PBEsol run on K2PdC2 (P-3m1), -2.25% biaxial strain in the (10-10) plane finished: lowest zone-centre optic mode frequency (negative when imaginary) = 51.81 1/cm
PBE run on TiNbRu2 (Fm-3m, no. 225) finished: B_0 = 225 GPa
PBEsol run on Sc2AlN3 (P-3m1, no. 164), uniaxially strained by -1.6% along [0001] finished: E(ε) − E(0) = 3.785 meV per atom, uniaxial tensile stress (negative in compression) = -7.177 GPa
revTPSS run on Ti3VO8 (Immm, no. 71), uniaxially strained by +1% along [010] finished: maximum site-projected spin moment = 0.902 Bohr magnetons
rigid-ion Morse (force field) run on LiNbO3-type NiTiO3 finished: V/N = 10.2 Å³/atom [expt.: NiTiO3 (R-3): volume = 10.08 Å³/atom (diffraction)]
PBEsol run on ordered GaSb0.75P0.25 (P-43m, no. 215), constrained to the In4Sb3P lattice finished: lowest zone-centre optic mode frequency (negative when imaginary) = 66.23 1/cm
PBE run on alpha-NaS (P-62m, no. 189), uniaxially strained by +2% along [11-20] finished: electron band mass = 0.36 mₑ
LDA run on InBNSb (Cm), at 1.5 GPa finished: DOS within ~0.2 eV of E_F = 0.304 states/eV per atom, average Fermi velocity = 7.209 10⁵ m/s